Calculated properties

Nb₂CN [R3̄m] by DFT-PBE → electronic density of states near the Fermi level (within about 0.2 eV) 0.307 states/eV per atom, mean magnitude of the group velocity on the Fermi surface 7.316 10⁵ m/s
lacunar spinel GaV₄S₈ [F4̄3m] by DFT-PBEsol → electronic density of states near the Fermi level (within about 0.4 eV) 0.513 states/eV per atom, spin polarization around the Fermi energy 5.27 %, highest spin moment of any atom 1.069 μB [observed: GaV4S8 (R3m): ordered moment = 0.3 μB (for V, the larger of two sites' moments, at 1.5 K, by neutron diffraction, on a powder)]
ordered ZnSe₀.₅Te₀.₅ [P3m1], (112̄0)-oriented surface, film 6.2 angstroms in thickness by HSE06@PBE → electron affinity (EA) 3.20 eV
ordered GaTe₀.₅Se₀.₅, nanosheet by DFT-r2SCAN (remark: doubtful) → electron affinity (EA) 4.04 eV
ordered Na₀.₅Li₀.₅S [C2/m] by DFT-PBEsol → K_0 31 GPa
SnTiSi₈C₁₀ [Pm] by DFT (LDA) → volumetric mass density 3.889 g/cc, average distance from each atom to its closest neighbor 1.893 angstrom, lattice constant a 5.369 angstrom, length of lattice vector b 3.125 angstrom, c-axis lattice parameter 13.13 angstrom, ∠(a, c) of the conventional cell 97.58 °
ordered Ba₀.₇₅Sr₀.₂₅ [Fm3̄m], neutral Sr vacancy, supercell of 32 atoms by DFT-PBEsol → electronic density of states near the Fermi level (within about 0.4 eV) 1.532 states/eV per atom
cesium nickel chloride [P6₃/mmc], (112̄0)-oriented surface, film 10.6 angstroms in thickness by vdW-DF2 → ionization potential 5.33 eV
protactinium diantimonide [P4/nmm], (100)-oriented surface, film 10.7 angstroms in thickness by DFT-PBEsol → surface energy σ 1.20 J m⁻²
antimony telluride [Pnma], nanosheet, 1L by HSE06@PBE (remark: doubtful) → computed VBM–CBM gap 1.20 eV [observed: Sb2Te3 (phase not stated): band gap = 0.3 eV (approximate value, p-type)]
tetragonal scheelite bismuth vanadate, (001)-oriented surface, film 11.6 angstroms in thickness by BLYP → electron affinity (EA) 4.89 eV
tetragonal gamma-lithium aluminate, (001)-oriented surface, film 11.0 angstroms in thickness by PBEsol+D3 (remark: doubtful: it includes the strain energy of another functional's geometry) → surface energy σ 2.12 J m⁻²
Sn₂TiSe₆ [C2/m], nanosheet, 1L by PBE+D3(BJ) → cleaving energy 0.40 J m⁻²
NiPdSi₂ [Pmc2₁], (010)-oriented surface, film 5.8 angstroms in thickness by DFT-PBEsol → electronic density of states near the Fermi level (within about 0.2 eV) 0.539 states/eV per atom
corundum-type In2O3 [R-3c] by DFT-r2SCAN → volume per atom 12.8 Å3/atom [observed: volume = 12.61 Å³/atom (diffraction)]
Na₄SiGeSO₅ [Cm] by DFT-PBE → computed VBM–CBM gap 2.80 eV
ScSbSeTe₂ [R3m] by rVV10 → directionally averaged hole effective mass (harmonic mean) 0.238 m₀, isotropic shear modulus μ (Hill approximation) 19.47 GPa, Young's modulus E in the Hill approximation 49.25 GPa, C11 70.97 GPa, C12 24.80 GPa
ordered Al₀.₈Ga₀.₂As [Cm] by LAK → directionally averaged hole effective mass (harmonic mean) 0.254 m₀
niobium diselenide [R3̄m], nanosheet, thickness of 4 layers by DFT (LDA) → cleaving energy 0.26 J m⁻²
ordered AlAs₀.₇₅P₀.₂₅ [P4̄3m], Sn substitutional on As, 16.7% Sn substitution by DFT-PBEsol → computed energy separation between the highest filled and lowest empty states 0.000 eV
Sb₂Se₂Te [R3m], nanosheet, 1L by HSE06@PBE (remark: doubtful) → ionization potential 5.06 eV
L10 NiPd [P4/mmm] by DFT-PBEsol → electronic density of states near the Fermi level (within about 0.4 eV) 1.492 states/eV per atom, spin polarization around the Fermi energy -57.19 %, isotropic shear modulus μ (Hill approximation) 83.15 GPa, Young's modulus E in the Hill approximation 220.4 GPa, highest spin moment of any atom 0.804 μB, VRH Poisson's ratio 0.325
Ga2TeS, sheet by DFT-HSE06 (remark: doubtful) → ionization potential 5.33 eV
Ga₂Al₂ZnCdO₈ [C2/m] by DFT-PBE → enthalpy of formation -1.97 eV atom⁻¹